Task: estimate the DFT (r2SCAN) result for CaRh₂As₂ (space group I4/mmm, tetragonal).
Answer: site magnetic moment (max.) 0.31 μ_B, magnetisation μ0M 0.00 T, absolute spin polarisation at the Fermi level 0.0 % and E(lowest non-FM order) − E(FM) -3 meV per magnetic atom

Task: estimate the DFT (r2SCAN) result for LiBaAs (space group P6₃/mmc, hexagonal).
Answer: magnetic moment per atom 0.00 μ_B/atom

Q: What does r²SCAN+U give for MgFe2PdO6 (space group R3)?
A: The formation energy from the elements is -1.62 eV/atom.

Task: estimate the DFT (r2SCAN) result for AlSbO₂F₄ (space group P2₁/c, monoclinic).
Answer: formation energy from the elements -2.77 eV/atom

As measured, Li2CdGeS4 (Pmn21) has an optical gap of 3.1 eV (at an unstated temperature, by diffuse reflectance).
Q: What does hybrid DFT (HSE06) give for Li₂CdGeS₄ (space group Pmn2₁, orthorhombic)?
A: The calculated Eg^dir is 3.46 eV, the calculated density is 3.18 g cm⁻³ and the energy relative to competing phases is -11 meV/atom.

Q: What does r²SCAN+U give for LiV₂O₅F (space group Cm, monoclinic)?
A: The Qox (first step, Li extraction) is 64 mAh/g and the specific capacity for the first step of reduction by lithium is 129 mAh/g.

Task: estimate the r²SCAN+U+rVV10 result for MnSbF₈ (space group P1̄, triclinic).
Answer: site magnetic moment (max.) 3.28 μ_B and magnetisation μ0M 0.33 T

Task: estimate the r²SCAN+rVV10 result for CaGa₂O₄ (space group Pmmn, orthorhombic).
Answer: formation energy from the elements -2.50 eV/atom

Q: What does r²SCAN+rVV10 give for Ag2B4O7 (space group P-6)?
A: The mean atomic volume is 9.8 Å3/atom.

Q: What does hybrid DFT (HSE06) give for CsKCuP (space group Ama2, orthorhombic)?
A: The calculated band gap is 1.87 eV.

Q: What does DFT (r2SCAN) give for U₂HfB₄ (space group Immm, orthorhombic) (non-spin-polarized)?
A: The calculated band gap is 0.00 eV.

Q: What does DFT (r2SCAN) give for K₄Al₆O₁₁ (space group R3, rhombohedral)?
A: The mean atomic volume is 11.8 Å3/atom.

Task: estimate the r²SCAN+rVV10 result for Cs₃Al₂Cr₄F₂₁ (space group Cmcm, orthorhombic).
Answer: calculated density 3.96 g cm⁻³, energy relative to competing phases 24 meV/atom and cohesive energy of the solid 4.80 eV/atom

Q: What does r²SCAN, on the structure from r²SCANh, of the electrons alone, at long wavelengths give for AgCuB₂S₄ (space group I4̄, tetragonal)?
A: The n (r²SCAN) is 2.729 and the r2SCAN birefringence is 0.101.

Task: estimate the DFT (r2SCAN) result for SrCaCu (space group P6̄2m, hexagonal).
Answer: occupied Cu d-band width (central 80% of states) 0.25 eV

When ZrCl3 (phase not stated) is measured, the density is 3 g/cm³ (291 K).
Task: estimate the r²SCAN+D4 result for ZrCl3 (space group P63/mcm).
Answer: calculated density 3.02 g cm⁻³ and energy relative to competing phases 8 meV/atom

Q: What does r²SCAN+rVV10 give for Hg₂SnSe₄ (space group I4̄, tetragonal)?
A: The incompressibility is 35 GPa.

Q: What does r²SCAN+U give for Li5Cr3O8 (space group P1)?
A: The site magnetic moment (max.) is 2.32 μ_B, the magnetisation μ0M is 0.61 T and the E(lowest non-FM order) − E(FM) is 1.6 meV per magnetic atom.

Task: estimate the DFT (PBE) result for Mn₂Pt₃ (space group I4/mmm, tetragonal).
Answer: site magnetic moment (max.) 3.58 μ_B, magnetisation μ0M 0.00 T, absolute spin polarisation at the Fermi level 0.0 % and E(lowest non-FM order) − E(FM) -298.7 meV per magnetic atom

Q: What does DFT (PBEsol) give for BaCu(SeO₃)₂ (space group C2/c, monoclinic)?
A: The t_max (frontier d bands) is 0.099 eV, the variation in orbital energy among the frontier d orbitals is 0.00 eV, the frontier d bandwidth Wd is 0.45 eV and the dimensionality of the strong-hopping network is 1.

Experimentally, LaF3 (hexagonal, P-3c1) has a formation enthalpy of -1731.8 kJ/mol (298 K).
Q: What does PBE0 give for LaF3 (space group P63/mmc)?
A: The formation energy from the elements is -4.37 eV/atom.

Q: What does DFT (PBE) give for LiMgGe (space group P6̄2m, hexagonal)?
A: The formation energy from the elements is -0.28 eV/atom.

Task: estimate the DFT (r2SCAN) result for Co₂Ni₂Zn (space group I4/mmm, tetragonal).
Answer: site magnetic moment (max.) 1.99 μ_B, magnetisation μ0M 0.00 T, absolute spin polarisation at the Fermi level 0.0 % and E(lowest non-FM order) − E(FM) -8 meV per magnetic atom

Q: What does r²SCAN+U fit to orders give for Mn₅O₈ (space group C2/m, monoclinic) (transition: Néel)?
A: The Curie-Weiss temperature from energy mapping is 89 K.

Q: What does r²SCAN+D4 give for C₆N₄Cl₄ (space group C2/m, monoclinic)?
A: The calculated density is 1.99 g cm⁻³ and the energy relative to competing phases is 138 meV/atom.

Q: What does hybrid DFT (HSE06) give for Ba₂CoTaSe₆ (space group Pnnm, orthorhombic)?
A: The calculated Eg^dir is 0.55 eV.

Q: What does DFT (PBE) give for AgICl8 (space group C2/c)?
A: The calculated density is 2.28 g cm⁻³, the energy relative to competing phases is 1 meV/atom and the cohesive energy of the solid is 1.74 eV/atom.

In the lab, KAsO2 (Pbcm) shows a volume of 18.03 Å³/atom (diffraction).
Task: estimate the DFT (r2SCAN) result for KAsO2 (space group Pbcm).
Answer: mean atomic volume 18.0 Å3/atom

Task: estimate the r²SCAN+rVV10 result for Ba(OH)₂ (space group Cc, monoclinic).
Answer: magnetic moment per atom 0.00 μ_B/atom

Q: What does DFT (r2SCAN) give for K₂MnCl₆ (space group Fm3̄m, cubic)?
A: The magnetic moment per atom is 0.00 μ_B/atom.

Q: What does r²SCAN+rVV10 give for B₈O₁₁Cl₂ (space group Cmc2₁, orthorhombic)?
A: The calculated band gap is 6.90 eV.

Task: estimate the r²SCAN+rVV10 result for Rb₂Pb₂Se₃ (space group R3, rhombohedral).
Answer: magnetic moment per atom 0.00 μ_B/atom